{"compound": "SrMnWO6", "space_group": "P312", "method": "evGW0@r2SCAN", "calculated E_g [eV]": 4.1}
{"compound": "γ′-Ni3Al", "space_group": "Pm-3m", "method": "OFR2", "calculated E_g [eV]": 0.0, "measured": "band gap = 0 eV (Cu3Au type, a metal, no gap)"}
{"compound": "C7H7NO2S4", "space_group": "P2_1/c", "method": "r2SCAN+rVV10", "calculated E_g [eV]": 1.5}
{"compound": "ruthenium tungsten oxide (RuWO4)", "space_group": "I4_1md", "method": "DFT-r2SCAN", "calculated E_g [eV]": 0.2}
{"compound": "Pb2Mg2SSe3", "space_group": "P4mm", "system": "under an applied pressure of 6 GPa", "method": "M06-HF", "calculated E_g [eV]": 5.8}
{"compound": "silver barium cobalt hydride (AgBaCoH6)", "space_group": "F-43m", "system": "cell parameters taken from NaBaCoH6", "method": "M05", "calculated E_g [eV]": 4.7}
{"compound": "manganese gallium germanide (Mn5Ga2Ge)", "space_group": "I-4m2", "system": "(001) biaxial strain, ε = +1%", "method": "DFT-PBEsol", "remark": "not the ground state", "calculated E_g [eV]": 0.0}
{"compound": "inverse Heusler Fe2CoSi", "space_group": "F-43m", "system": "(001) biaxial strain, ε = +1%", "method": "DFT-HSE06", "calculated E_g [eV]": 0.0}
{"compound": "indium gallium scandium nitride (In4GaScN6)", "space_group": "P3", "method": "LAK", "calculated E_g [eV]": 1.4}
{"compound": "Sn", "space_group": "Cmcm", "system": "(001) biaxial strain, ε = -1.5%", "method": "DFT-r2SCAN", "remark": "doubtful: the gap is so narrow that the bands may be crossed or inverted", "calculated E_g [eV]": 0.1, "measured": "unstrained Sn (α, Fd-3m): band gap = 0.0 eV (300 K)"}
{"compound": "delafossite ScCuO2", "space_group": "R-3m", "system": "+1.5% biaxial strain in the (0001) plane", "method": "B1WC", "calculated E_g [eV]": 3.6, "measured": "unstrained ScCuO2 (3-layer polytype, R-3m): optical gap = 3.88 eV (powder, UV-vis absorption spectra)"}
{"compound": "1T-NbTe2", "system": "under uniaxial strain of -2.4% in the [11-20] direction", "method": "PBEsol+DMFT", "calculated E_g [eV]": 0.0, "measured": "unstrained NbTe2 (C2/m): band gap = 0 eV (a metal, no gap)"}
{"compound": "Ga2STe2", "space_group": "R-3m", "method": "GAM", "calculated E_g [eV]": 0.0}
{"compound": "As2SSe2", "space_group": "C2/m", "method": "MN12-SX", "calculated E_g [eV]": 1.3, "measured": "As2SSe2 (amorphous): optical gap = 1.62 eV (298 K, photon energy where absorption coefficient is about 8 cm-1, optical transmission)"}
{"compound": "cesium calcium iodide (CsCaI3)", "space_group": "Cmcm", "system": "cell parameters taken from CsPbI3", "method": "DFT-PBEsol", "calculated E_g [eV]": 3.4}
{"compound": "CsTaAs2O8", "space_group": "C2/m", "system": "(010) biaxial strain, ε = +1%", "method": "DFT (LDA)", "calculated E_g [eV]": 3.4}
{"compound": "CH3Cl", "space_group": "P2_1/c", "method": "HSE06+D3(BJ)", "calculated E_g [eV]": 6.9}
{"compound": "BaNa2GeSSe3", "space_group": "P1", "method": "DFT-r2SCAN", "calculated E_g [eV]": 2.1}
{"compound": "La2Co4MgZn", "space_group": "Amm2", "method": "HISS", "remark": "doubtful: it relaxed to a cell whose proportions differ from the given one's by over 8%", "calculated E_g [eV]": 0.0}
{"compound": "rhenium germanide (Re8Ge)", "space_group": "I4/mmm", "method": "DFT-HSE06", "calculated E_g [eV]": 0.0}
{"compound": "indium gallium arsenide (In4GaAs5)", "space_group": "I-4", "method": "DFT-r2SCAN", "calculated E_g [eV]": 0.2, "measured": "Ga0.2In0.8As (alloy, F-43m): band gap = 0.51 eV (film, 300 K, direct, epitaxial single crystal on (100) GaAs, n = 1e17 to 1e18 cm-3, electroreflectance)"}
{"compound": "titanium tantalum tin carbide (TiTa2SnC4)", "space_group": "R3m", "method": "MS-B86bl", "calculated E_g [eV]": 0.0}
{"compound": "lanthanum iridium gallium silicide (La2Ir3GaSi4)", "space_group": "P-4m2", "system": "under an applied pressure of 1.5 GPa", "method": "SCAN", "calculated E_g [eV]": 0.0}
{"compound": "cubic GeTe", "space_group": "Fm-3m", "system": "under an applied pressure of 2 GPa", "method": "rev-vdW-DF2", "calculated E_g [eV]": 0.2, "measured": "GeTe (amorphous) at ambient pressure: optical gap = 0.7 eV (amorphous)"}